Calculations on monoclinic PbCdS2O6 (Pm) (+3% uniaxial strain along [001]) with PET-OMAD-S (machine-learned potential) yield a mean atomic volume of 13.6 Å3/atom.
Measurements on LiF (Fm-3m) at ambient pressure find a volume of 8.17 Å³/atom (diffraction). Calculations on rock-salt lithium fluoride (at 2.5 GPa) with WC yield a mean atomic volume of 8.1 Å3/atom.